First-principles data

## ScRh3B2 (P6/mmm)
r2SCAN results
V/N: 12.5 A^3/atom

## BaMg₂Sb₂ (P3̄m1)
r²SCAN+rVV10 results
V/N: 32.1 A^3/atom
expt.: volume 31.92 Å³/atom (diffraction)

## A15 V₃Si
r2SCAN results
V/N: 12.8 A^3/atom
expt.: volume 13.03 Å³/atom (diffraction)

## ZrMn₂ (P6₃/mmc)
r2SCAN results
V/N: 16.6 A^3/atom

## Hf₂N₂S (P3̄m1)
r2SCAN results
V/N: 14.2 A^3/atom

## Rh₂Sn₅ (C2/c)
r2SCAN results
V/N: 21.5 A^3/atom

## Cd₄ZnO₅ (R3m)
HSE06 results
V/N: 15.4 A^3/atom

## Ga3SiCN3 (Pm)
r2SCAN results
V/N: 11.0 A^3/atom

## AgHg₂BSe₄ (I4̄)
r²SCAN+rVV10 results
V/N: 23.7 A^3/atom

## Ti₅MoN₆ (P3̄m1)
r2SCAN results
V/N: 9.6 A^3/atom

## SnTe (Pnma)
r²SCAN+rVV10 results
V/N: 32.2 A^3/atom
expt.: SnTe (Fm-3m): volume 31.45 Å³/atom (diffraction)

## LiSiB (P6₃mc)
r2SCAN results
V/N: 10.3 A^3/atom

## Ca4NH5 (Immm)
r²SCAN+rVV10 results
V/N: 14.9 A^3/atom

## KSCN (Pbcm)
r2SCAN results
V/N: 21.0 A^3/atom
expt.: volume 20.93 Å³/atom (diffraction)

## Kurrol's salt (NaPO₃) (P2₁/c)
r2SCAN results
V/N: 12.9 A^3/atom
expt.: volume 13.12 Å³/atom (diffraction)

## rucklidgeite (PbBi₂Te₄)
r²SCAN+rVV10 results
V/N: 34.8 A^3/atom